Calculated properties

- VPt5 in P4/mmm: WC DOS near E_F (about ±0.2 eV) 1.193 states/eV per atom
- silver gold oxide Ag3Au3O4 in R-3m: DFT-LDA DOS near E_F (about ±0.4 eV) 0.471 states/eV per atom, mixing enthalpy with respect to R-3m Au3O2 and R-3m Ag3O2 -1.833 meV atom⁻¹
- gallium antimonide in P4_2/mnm: r2SCAN meta-GGA E_form -0.15 eV atom⁻¹; vs experimental value: GaSb (F-43m): formation enthalpy = -41.9 kJ/mol
- diphosphorus triselenide in P-3m1, with the lattice vectors of As2Se3: r²SCAN+D4 theoretical direct band gap 0.620 eV
- tin disulfide in I-42d: TM theoretical direct band gap 1.966 eV; vs experimental value: SnS2 (CdI2 type, P-3m1): smallest direct gap = 2.88 eV (single crystal, forbidden direct transitions, optical absorption)
- B8 beryllium telluride: PET-OMat-S (machine-learned potential) E_form 0.14 eV atom⁻¹
- ordered Sc0.75Ga0.25N in Cmmm: HSE03 average volume per atom 10.9 Å³ per atom
- AlIn2P2As in I-4m2: GGA-PBEsol c13 54.26 GPa, c33 95.68 GPa, c44 43.04 GPa, Poisson's ratio (Hill) 0.292, hardness (Vickers, empirical estimate) 5.034 GPa, polycrystalline longitudinal sound velocity 5.046 km s⁻¹
- ordered AlAs0.5Sb0.5 in Pmn2_1, under 4.5 GPa pressure: r2SCAN meta-GGA cell length a 4.095 angstrom, b 7.105 angstrom, unit cell dimension c 6.731 angstrom, calculated density 4.251 g/cm³, average nearest-neighbor distance 2.465 angstrom, minimum first-shell distance around Sb 2.582 angstrom
- ordered Ga0.6Al0.4P0.8Sb0.2 in R3m: MACE-MPA-0 (machine-learned potential) average volume per atom 22.3 Å³ per atom
- silver zinc gallium sulfide AgZnGaS3 in Cm: r2SCAN meta-GGA average volume per atom 20.9 Å³ per atom
- La2Ag2SiZn in P3m1, with the lattice vectors of La2Ag2SiSn: r2SCAN meta-GGA out-of-plane (c-axis) ρλ product 12.88 10⁻¹⁶ Ω m²
- HgCu2GeTe2SSe in Cm, ε_[001] = +1.2%, uniaxial: PET-MAD-S 1.6 (machine-learned potential) average volume per atom 25.2 Å³ per atom
- Zr-Sc-Fe-Pt compound ZrSc2Fe3Pt6 in C2/m: SCAN+rVV10 DOS near E_F (about ±0.4 eV) 0.404 states/eV per atom, spin polarisation near the Fermi level -61.75 %, highest spin moment of any atom 2.869 Bohr magnetons
- H3S2 in P1, under 1.5 GPa pressure: HSE06+BSE ground-state direct-exciton binding energy 1.611 eV, E_opt (first bright exciton) 4.163 eV, n(589 nm) with excitonic effects 2.101
- nickel manganese germanide Ni4MnGe3 in Im-3m: HSE06 hybrid DFT (remark: not the ground state; without LO-TO splitting) top zone-centre optical mode 264 cm⁻¹